Computed values

Crystal & Space group & lab value & Functional & Result \\
\hline
LaBi2O4Cl & P21/c, monoclinic & band gap 2.79 eV (powder, optical absorption edge) & HSE06 & calculated band gap 3.46 eV \\
Ba(OH)Br (barium hydroxide bromide) & Pnma, orthorhombic & - & r2SCAN & density 4.43 g/cm³; energy above competing phases -47 meV/atom; cohesive energy 4.35 eV/atom \\
Sc2O2Se & P63/mmc, hexagonal & - & r2SCAN & density 4.66 g/cm³; energy above competing phases 0 meV/atom; cohesive energy 6.48 eV/atom \\
Fe5Al4Si & P4/mmm & - & r2SCAN & bulk modulus 159 GPa \\